[TASK] In2Al5As6P (space group R3m): calculated smallest direct gap = 2.285 eV
[PET-OMAD-S (machine-learned potential)] PbZnCd2Se2Te2 (space group Cm): G_VRH = 13.02 GPa, polycrystalline Young's modulus (Hill) = 34.75 GPa, maximum zone-centre vibrational frequency of the computational cell = 207.4 cm-1, enthalpy of mixing ΔH_mix from the Cm end members PbCd₃Se₂Te₂ and PbZn₃Se₂Te₂ = -8.277 meV per atom, Poisson's ratio ν_H in the Hill approximation = 0.335, longitudinal wave velocity of the polycrystalline aggregate = 2.897 km/s
[DFT (r2SCAN)] Fe₃Ge (space group Fm-3m): cell length a = 5.752 Å, theoretical density = 8.382 g/cm³, average nearest-neighbor distance ⟨d_NN⟩ = 2.491 Å, smallest first-neighbour distance of iron = 2.491 Å, maximum first-shell bond length around iron = 2.491 Å; vs expt.: Fe3Ge (Fm-3m): a = 5.77 Å (nanostructure, HAADF-STEM)
[DFT (PBEsol)] Li₂InAlSeS₃ (space group P1), -0.8% (001) biaxial strain: E_strain = 0.335 meV per atom, average of the two in-plane principal stresses (tension taken as positive) = -0.313 GPa
[TM] RhZn (space group Pm-3m): atomic volume = 13.2 Å³/atom
[MACE-MPA-0 (machine-learned potential)] LaZrNi2Ge2 (space group P-3m1): second-order elastic constant C44 = 45.58 GPa, Poisson's ratio ν_H in the Hill approximation = 0.276, longitudinal wave velocity of the polycrystalline aggregate = 4.864 km/s, transverse elastic wave velocity in the polycrystal = 2.708 km/s, Debye temperature from elastic constants = 338.1 K
[MACE-MPA-0 (machine-learned potential)] Ti2Cu3 (space group C2/m), on the lattice of Ti2Pd3: lowest ω_opt(Γ) (< 0 if imaginary) = 91.03 cm-1
[sX-LDA] IrPt₂Al₂ (space group P-3m1), under 20 GPa pressure: atomic volume = 13.4 Å³/atom
[DFT (PBEsol)] In3Al2P4As (space group Imm2) (remark: without LO-TO splitting): highest-frequency Γ mode without LO–TO splitting = 416 cm-1
[DFT (r2SCAN)] TiNbNi₂Zn₂ (space group P-3m1), +1% [1-100] uniaxial strain: average Poisson strain = -0.270 %
[DFT (PBEsol)] CaZrSiGeO₇ (space group P1): average electron effective mass = 0.57 m₀
[PET-OMat-S (machine-learned potential)] Sc3PtGa2Al3 (space group P-62m): atomic volume = 17.9 Å³/atom